DFT results

Bi2GeO5 [Cmc21] by DFT-r2SCAN => volume 14.7 Å³/atom; vs observed: volume = 14.46 Å³/atom (diffraction)
V₃MgO₄ [P4̄m2, No. 115] by DFT-r2SCAN => volume 9.8 Å³/atom